According to BEEF-vdW, TiNi2Al [P4/mmm] (remark: without LO-TO splitting) has a top optical phonon of 343 cm-1. At the DFT (PBEsol) level, Bi2TeO6 [Cmce] (at 6 GPa) shows an onset of strong absorption (10 per μm) of 2.692 eV, a reflectance at 589 nm of 21.81 %, a refractive index at 589 nm of 2.751, an extinction coefficient at 589 nm of 0.044, a refractive index at 193 nm of 2.544 and an extinction coefficient at 193 nm of 1.459. At the hybrid DFT (HSE06) level, Ba2ZnO3 [Immm] (-1% uniaxial strain along [100]) shows a calculated smallest direct gap of 2.213 eV, an energy relative to the unstrained cell of 0.663 meV/atom and a uniaxial stress, positive in tension of -1.005 GPa. At the hybrid DFT (HSE06) level, GeBi2S2Te2 [Pmm2] (at 0.5 GPa) shows a calculated band gap of 0.2 eV. At the DFT (r2SCAN) level, CsRb3Rh2Sb4 [Amm2] shows a calculated band gap of 0.0 eV. At the DFT (PBEsol) level, Ga5AsSb4 [I-4] (-0.75% biaxial strain in the (110) plane) shows an energy relative to the unstrained cell of 1.132 meV/atom and a mean in-plane stress, positive in tension of -0.807 GPa. At the hybrid DFT (HSE06) level, GdCuSTe [R-3m] (-0.5% uniaxial strain along [0001]) shows a largest spin moment on one atom of 6.871 μB. According to DFT (r2SCAN), La3NiGa5 [P-62m] has a density of states within about 0.2 eV of the Fermi level of 0.556 states/eV per atom. According to optPBE-vdW, LuAlH6 [R-3m] has a volume of 8 Å³/atom. According to HSE03, Hf3Ge2 [P4/mbm] (at 10 GPa) has a volume of 18 Å³/atom. According to r²SCAN+rVV10, C4H5BrN2O [P-1] (at 2 GPa) has a calculated band gap of 3.8 eV. At the DFT (PBEsol) level, InAlS3 [R3c] shows a static permittivity of 18. At the DFT (PBEsol) level, BaSrSn2H12 [R-3m] shows a hole mass (harmonic mean over directions) of 0.943 m_e. At the PET-OMat-S (machine-learned potential) level, MnRuSi2 [P21] shows a lowest optical phonon at the zone centre (negative if imaginary) of 155.5 cm⁻¹. According to SCAN, Sr2FeZnO6 [Fm-3m] (at 6 GPa) has a density of states within about 0.2 eV of the Fermi level of 0.412 states/eV per atom, a spin polarisation near the Fermi level of -92.32 % and a largest spin moment on one atom of 2.359 μB. According to vdW-DF3-opt2, GaAl4As5 [I-4m2] (+2% uniaxial strain along [110]) has a calculated band gap of 1.3 eV. At the DFT (r2SCAN) level, UCu2Si2 [P4/nmm] shows a density of states within about 0.2 eV of the Fermi level of 0.574 states/eV per atom, a spin polarisation near the Fermi level of 47.94 % and a largest spin moment on one atom of 2.190 μB. Experiment gives UCu2Si2 (I4/mmm) an ordered moment of 2 μB (for U, neutron powder diffraction). According to DFT (r2SCAN), CaMgHg2Zn3S7 [Cm] (at 2 GPa) has a volume of 22 Å³/atom. According to BEEF-vdW, Ta3MoC4 [R-3m] has an energy of formation of -0.4 eV/atom. According to DFT (PBEsol), V3As2 [P4/m] (-3% biaxial strain in the (110) plane) has a calculated band gap of 0.0 eV. According to MACE-MPA-0 (machine-learned potential), BaFeO2H [P4/mmm] (remark: without LO-TO splitting) has a top optical phonon of 856 cm-1. At the WC level, CaCr2S4 [P2/m] (spins parallel) shows a largest spin moment on one atom of 2.750 μB. According to rMS-RPBEl, Y2NiZn3 [Pmm2] (on the lattice of La2NiZn3) has a density of states within about 0.2 eV of the Fermi level of 0.773 states/eV per atom. According to DFT (r2SCAN), In5AsSb4 [R3m] has a calculated band gap of 0.0 eV.